With HSEsol, we obtain for Au incorporated on the Si sublattice (site 2 of 2) in α-strontium metasilicate (1 in 6) a calculated max. energy gap near E$_F$ of 2.684 eV, a calculated energy of the lowest unoccupied state relative to the highest occupied state of 1.860 eV, a total spin magnetic moment of the cell of 1 μB and a maximum atom-resolved spin moment of 0.359 μB.

Calculations on Bi incorporated on the Ag sublattice (site 1 of 2) in silver tetrathiophosphate (Ag$_3$PS$_4$) [Pmn2$_1$, No. 31] (1 in 12) with TPSSh yield a calculated max. energy gap near E$_F$ of 1.932 eV and a calculated energy of the lowest unoccupied state relative to the highest occupied state of 1.932 eV. In experiments on undoped Ag3PS4 (Pmn21), the band gap is 2.43 eV (powder, diffuse reflectance).

With HISS, we obtain for a Rb(Ba) center in Ba2LaRuO6 [P-1, No. 2] (1 in 6) (remark: not the ground state; doubtful) a calculated max. energy gap near E$_F$ of 0.952 eV.

Calculations on As incorporated on the Bi sublattice in BiInS$_3$ [Pnma, No. 62] (1 in 8) with DFT-HSE06 yield a calculated max. energy gap near E$_F$ of 2.258 eV and a calculated energy of the lowest unoccupied state relative to the highest occupied state of 2.258 eV. In experiments on BiInS3 (Pnma), the band gap is 1.3 eV (film, 500 nm, optical absorption).

With DFT-r2SCAN, we obtain for a neutral Se-on-S antisite (site 1 of 2) in Cd4SSe3 [Pm] (32-atom cell) a calculated max. energy gap near E$_F$ of 1.171 eV and a calculated energy of the lowest unoccupied state relative to the highest occupied state of 1.171 eV.

With PBEsol0, we obtain for CaF2 [Fm-3m] a calculated max. energy gap near E$_F$ of 10.03 eV and a calculated energy of the lowest unoccupied state relative to the highest occupied state of 10.03 eV. In experiments on CaF2 (Fm-3m), the optical gap is 11.2 eV (VUV reflectance).

With DFT-HSE06, we obtain for melilite-type Sr$_2$MnGe$_2$OS$_6$ (remark: not the ground state) a calculated max. energy gap near E$_F$ of 3.184 eV, a calculated energy of the lowest unoccupied state relative to the highest occupied state of 3.184 eV and a maximum atom-resolved spin moment of 4.460 μB. In experiments on it, the band gap is 3.51 eV (optical).

Calculations on a neutral S-on-Cu antisite in FrCu3S2 [P-3m1] (36-atom cell) with DSH yield a calculated max. energy gap near E$_F$ of 2.605 eV, a calculated energy of the lowest unoccupied state relative to the highest occupied state of 0.040 eV and a maximum atom-resolved spin moment of 0.270 μB.

With DFT-HSE06, we obtain for Cd incorporated on the Hg sublattice in Ag$_2$HgGeTe$_4$ [I$\bar{4}$, No. 82] (1 in 4) a calculated max. energy gap near E$_F$ of 0.584 eV and a calculated energy of the lowest unoccupied state relative to the highest occupied state of 0.584 eV.

Calculations on CsSrF3 [Pm-3m] with DD-r2SCANH yield a calculated max. energy gap near E$_F$ of 11.75 eV and a calculated energy of the lowest unoccupied state relative to the highest occupied state of 11.75 eV.

With B3LYP, we obtain for neutral antisite Se on the Te sublattice in Rb$_4$SeTe [R$\bar{3}$m, No. 166] (24-atom cell) a calculated max. energy gap near E$_F$ of 2.854 eV and a calculated energy of the lowest unoccupied state relative to the highest occupied state of 2.854 eV.

Calculations on Ag2SiSeTe2 [Cm] with DFT-HSE06 yield a calculated max. energy gap near E$_F$ of 1.090 eV and a calculated energy of the lowest unoccupied state relative to the highest occupied state of 1.090 eV.

Calculations on K6Pt3Ge2C16N18 [P1] (far pair) with DSH yield a calculated max. energy gap near E$_F$ of 3.886 eV and a calculated energy of the lowest unoccupied state relative to the highest occupied state of 3.886 eV.

Calculations on ScIn$_2$AlN$_4$ [Amm2, No. 38] with HISS yield a calculated max. energy gap near E$_F$ of 3.014 eV and a calculated energy of the lowest unoccupied state relative to the highest occupied state of 3.014 eV.

With DFT-r2SCAN, we obtain for Te incorporated on the Se sublattice (site 1 of 2) in Ba$_4$SSe$_3$ [Pmmm, No. 47] (8.33% Te) a calculated max. energy gap near E$_F$ of 2.323 eV and a calculated energy of the lowest unoccupied state relative to the highest occupied state of 2.323 eV.

With PBEsol+U, we obtain for Mo incorporated on the Ta sublattice in fergusonite yttrium tantalate [C2/c, No. 15] (25% Mo) a calculated max. energy gap near E$_F$ of 1.551 eV and a calculated energy of the lowest unoccupied state relative to the highest occupied state of 1.401 eV. In the lab, undoped YTaO4 (C2/c) shows an optical gap of 5.0 eV (single crystal, absorption edge from Tauc plots of polarized transmittance).

Calculations on Cd$_3$ZnSe$_2$Te$_2$ [Pmm2, No. 25] with DD-RSH-CAM yield a calculated max. energy gap near E$_F$ of 1.632 eV and a calculated energy of the lowest unoccupied state relative to the highest occupied state of 1.632 eV.

Calculations on Ca3SiO [Pm-3m] with DFT-HSE06 yield a calculated max. energy gap near E$_F$ of 0.465 eV and a calculated energy of the lowest unoccupied state relative to the highest occupied state of 0.465 eV. When Ca3SiO (Pnma) is measured, the band gap is 0.87 eV (powder, diffuse reflectance).

Calculations on Sr incorporated on the Bi sublattice (6-fold site) in bismuth niobate (BiNbO$_4$) [P$\bar{1}$, No. 2] (12.5% Sr) with mBEEF yield a calculated max. energy gap near E$_F$ of 2.935 eV and a calculated energy of the lowest unoccupied state relative to the highest occupied state of 0.000 eV. In the lab, undoped BiNbO4 (P-1) shows a band gap of 3.36 eV (powder, diffuse reflectance).

With r2SCAN+rVV10, we obtain for Zn substituting for Ga (6-fold site) in a sheet of Ga2S3 (1 in 16) a calculated max. energy gap near E$_F$ of 2.239 eV and a calculated energy of the lowest unoccupied state relative to the highest occupied state of 0.000 eV.

With DD-r2SCANH, we obtain for In4Ga3BP8 [P2] a calculated max. energy gap near E$_F$ of 1.611 eV and a calculated energy of the lowest unoccupied state relative to the highest occupied state of 1.611 eV.

Calculations on the neutral O vacancy in lanthanum copper oxytelluride (LaCuOTe) [P4/nmm, No. 129] (32-atom cell) with DD-RSH-CAM yield a calculated max. energy gap near E$_F$ of 1.360 eV and a calculated energy of the lowest unoccupied state relative to the highest occupied state of 1.360 eV. In the lab, undoped LaCuOTe (P4/nmm) shows a band gap of 2.4 eV (indirect).

Calculations on Sn incorporated on the As sublattice in Bi$_4$As$_2$Se$_3$ [P$\bar{3}$m1, No. 164] (1 in 8) with HSE06+D3(BJ) yield a calculated max. energy gap near E$_F$ of 0.541 eV and a calculated energy of the lowest unoccupied state relative to the highest occupied state of 0.000 eV.

With CAM-B3LYP, we obtain for the neutral Al vacancy in GaAlBN$_3$ [P2$_1$, No. 4] (36-atom cell) (remark: doubtful) a calculated max. energy gap near E$_F$ of 3.011 eV.